{"formula": "PbFCl-type SrFI", "xc": "GLLB-SC", "remark": "doubtful", "direction-averaged hole mass mh (harmonic mean) [m0]": 0.959}
{"formula": "cuprite Cu2O", "case": "-1% (001) biaxial strain", "xc": "WC", "direction-averaged hole mass mh (harmonic mean) [m0]": 0.374, "energy relative to the unstrained structure [meV/atom]": 0.461, "mean in-plane stress (negative in compression) [GPa]": -0.408, "experiment": "unstrained Cu2O (cuprite, Pn-3m): hole mass 0.58 m_e"}